DFT results

formula, space group, system, method, remark, result, lab value
TiMo4Cu, #216, -, DFT-PBEsol, -, lowest zone-centre optic mode frequency (negative when imaginary) 102.5 cm-1, -
NbW2S5Te, #8, -0.5% biaxial strain in the (010) plane, rev-vdW-DF2, -, DOS near EF (about ±0.2 eV) 0.395 states/eV per atom; energy difference ΔE with respect to the unstrained lattice 0.490 meV/atom; mean in-plane stress (negative in compression) -0.626 GPa, -
KLiMnCl6, #149, -, HISS, -, total magnetic moment per atom 0.3 Bohr magnetons per atom, -
Pd3Au2Sn3, #166, -, SOGGA11, doubtful, DOS near EF (about ±0.2 eV) 0.454 states/eV per atom, -
CaCrNiAs2, #119, spins parallel, DFT (LDA), -, DOS near EF (about ±0.4 eV) 0.685 states/eV per atom; spin polarization ratio near the Fermi energy -6.46 %; maximum site-projected spin moment 1.128 Bohr magnetons, -
CuZnGa2, #63, "-3% biaxial strain in the (010) plane, other dimensions held", optB88-vdW, -, DOS near EF (about ±0.2 eV) 0.241 states/eV per atom, -
Be4Mg2SeTe5, #8, at 1 GPa, BEEF-vdW, doubtful, electron band mass 0.40 m₀, -
C27H22N2O, P-1, at 3 GPa, non-SCC DFTB+LJ (tight binding), -, computed direct band gap 2.415 eV, -
Al4CO4, #36, +0.5% uniaxial strain along [100], r2SCANh, -, computed direct band gap 5.164 eV; median ħω of optical transitions 10.54 eV, -
Mg4PdHg2, #166, -, hybrid DFT (HSE06), -, computed band gap 0.0 eV, -
stibnite Sb2S3, -, -1.5% biaxial strain in the (100) plane, r2SCAN+D3(BJ), -, a-axis length 11.60 Å; b-axis lattice constant 3.778 Å; c-axis length 10.98 Å; volumetric mass density 4.689 g/cc; avg. NN distance rNN 2.511 Å; minimum first-shell coordination distance d_min of S 2.474 Å, "Sb2S3 (Pnma): a = 11.284, b = 3.822, c = 11.203 Å (diffraction, on the paper's own axes); unstrained Sb2S3 (orthorhombic, Pnma): density = 4.64 g/cm³"
Co2NiCu3Sn2, #6, -, PBEsol+DMFT, -, largest paramagnetic-state d-shell local moment at long times 0.625 Bohr magnetons; largest instantaneous d-shell magnetic moment 1.495 Bohr magnetons; ratio of the quasiparticle effective mass to the band mass 1.747, -
P3Cl14Br, #87, -, PET-OMAD-S+D3(BJ) (machine-learned potential), -, enthalpy of formation -0.7 eV atom⁻¹, -
W3S4Se2, #156, -, DFT (LDA), doubtful: it includes the strain energy of another functional's geometry, enthalpy of formation -0.9 eV atom⁻¹, -
PbHg2S3, #156, -, DFT-PBEsol, doubtful, hole effective mass (harmonic mean over directions) 0.691 m₀, -
Ag2YAsO4, #10, on the lattice of Na2YAsO4, DFT-PBEsol, -, DOS near EF (about ±0.2 eV) 0.045 states/eV per atom, -
beta-WSi2, -, -0.8% uniaxial strain along [1-100], DFT (r2SCAN), -, average lateral strain 0.155 %, -
Pb5SnS3Te3, #156, "+2.4% uniaxial strain along [0001], other dimensions held", GLLB-SC, -, electron band mass 0.20 m₀, -
LaZn4, Cmcm, -, vdW-DF, -, DOS near EF (about ±0.2 eV) 0.620 states/eV per atom, -
tetragonal CrB, #141, at 15 GPa, DFT-PBEsol, -, DOS near EF (about ±0.2 eV) 0.492 states/eV per atom, -
La3Y3P2As4, #5, -, DFT-PBEsol, -, DOS near EF (about ±0.4 eV) 0.166 states/eV per atom, -
Ge6Pb2O, #164, -, DFT-PBEsol, -, volumetric mass density 7.794 g/cc; avg. NN distance rNN 2.466 Å; a-axis length 6.893 Å; c-axis length 4.484 Å; first-shell ⟨d⟩ at the Ge site 2.316 Å, -
Ga6AlPSb6, Imm2, -, DFT-PBEsol, -, volume 27 Å3/atom, -
Ru4Ag2CuNi5, #8, Cm order with 22% unlike pairs, DFT-PBEsol, -, DOS near EF (about ±0.4 eV) 1.517 states/eV per atom; spin polarization ratio near the Fermi energy -2.44 %; maximum site-projected spin moment 0.356 Bohr magnetons; total energy with respect to the Cm configuration with 44% unlike-atom pairs -6.759 meV/atom, -